Computed values

| Compound | Space group | System | experiment | Functional | Remark | Result |
|---|---|---|---|---|---|---|
| MoGe2 | P6222 | - | MoGe2 (Pnma): volume 15.65 Å³/atom (diffraction) | MACE-MPA-0 (machine-learned potential) | - | atomic volume 15.4 Å³/atom |
| ScNb3Zr2 | P-62m | - | - | DFT (r2SCAN) | - | atomic volume 20.7 Å³/atom |
| Hf3TiCN3 | P4mm | - | - | BEEF-vdW | - | DOS within ~0.2 eV of EF 0.326 states/eV per atom |
| SrMgGe | Pnma | on the lattice of SrMgSi | - | hybrid DFT (HSE06) | - | calculated direct band gap 0.439 eV |
| YScS2 | P4/mmm | - | - | PET-OMAD-S (machine-learned potential) | - | aggregate shear-wave velocity VS 3.255 km/s; θD from elastic constants 406.6 K |
| NiB | P21/m | - | - | PET-OMat-S (machine-learned potential) | - | maximum zone-centre phonon frequency ω_max of the modelled cell 754.7 1/cm |
| SnSi2 | I-4m2 | +2% isotropic strain within the (001) plane | - | evGW0@r²SCAN | - | calculated band gap 0.57 eV |
| RbScF2Br2 | P4/mmm | - | - | BEEF-vdW | - | calculated band gap 3.33 eV |
| Hg3ZnS3Se | P3m1 | - | - | Stillinger-Weber (force field) | - | polycrystalline shear modulus in the Voigt-Reuss-Hill approximation 24.71 GPa; Young's modulus (Voigt–Reuss–Hill average) 66.63 GPa; c11 108.2 GPa; c12 56.83 GPa; c13 53.49 GPa; c33 114.4 GPa |
| SnSi3 | P-4m2 | at 1 GPa | - | DFT (r2SCAN) | without LO-TO splitting | highest phonon wavenumber at q = 0 (without LO–TO splitting) 466 1/cm |
| MgZn | Cmcm | - | - | MS0 | - | DOS within ~0.2 eV of EF 0.305 states/eV per atom; ⟨vF⟩ 10.23 10⁵ m/s |
| TaV2MoO6 | R3 | at a pressure of 5 GPa | - | DFT (r2SCAN) | doubtful | atomic volume 10.7 Å³/atom |
| Sc4Nb4Sn3Ge | I4mm | - | - | hybrid DFT (HSE06) | - | atomic volume 20.8 Å³/atom |
| BiSbO4 | I41/a | - | - | DFT-LDA | - | electron band mass 0.71 m_0 |
| Pb4SSe3 | R-3m | - | - | rev-vdW-DF2 | doubtful: it includes the strain energy of another functional's geometry | E_form -0.60 eV per atom |
| InGa2AlAs2P2 | P2 | - | - | DFT (PBEsol) | doubtful | direction-averaged optical dielectric constant 11.47; directionally averaged long-wavelength refractive index 3.387 |